Simulation summary

[PET-MAD-S 1.6 (machine-learned potential)] PtRh2Ni3Al6 (space group Pmm2), +4.5% biaxial strain in the (100) plane: average volume per atom = 13 Å3/atom
[r²SCAN] LaHO₂ (space group P2₁/m, monoclinic), (001) plane strained biaxially by -4.5%: average volume per atom = 13 Å3/atom
[SevenNet-l3i5 (machine-learned potential)] ordered LiTa₀.₅Nb₀.₅Se₃ (space group R3, rhombohedral): average volume per atom = 23 Å3/atom
[SCAN] Pb2ZrTiO6 (space group P4mm), -1% uniaxial strain along [110]: average volume per atom = 13 Å3/atom
[PET-OMat-S (machine-learned potential)] ZrSiO4 (space group P-421m), at 2.5 GPa: average volume per atom = 10 Å3/atom [experiment: ZrSiO4 (I41/amd) at ambient pressure: volume 10.97 Å³/atom (diffraction)]
[r²SCAN] Ta₂Nb₂CN₃ (space group Cm, monoclinic), +3% [100] uniaxial strain: average volume per atom = 11 Å3/atom
[GGA-PBE] VZn₃ intermetallic (space group Pm-3m, cubic): average volume per atom = 14 Å3/atom [experiment: volume 14.24 Å³/atom (diffraction)]
[TPSS] CaZrP₂ (calcium zirconium phosphide) (space group R-3m, rhombohedral): average volume per atom = 21 Å3/atom
[MACE-MPA-0 (machine-learned potential)] HfNbN₂ (hafnium niobium nitride) (space group P-6m2, hexagonal): average volume per atom = 11 Å3/atom
[GGA-PBEsol] Mn₃Ir intermetallic (space group P6₃/mmc, hexagonal): average volume per atom = 11 Å3/atom
[MEAM (force field)] CoCu intermetallic (space group P3m1, trigonal), (0001) plane strained biaxially by -1%: average volume per atom = 11 Å3/atom
[r²SCAN] Hf₂ZrGe₂O₁₀ (space group R3m, rhombohedral): average volume per atom = 10 Å3/atom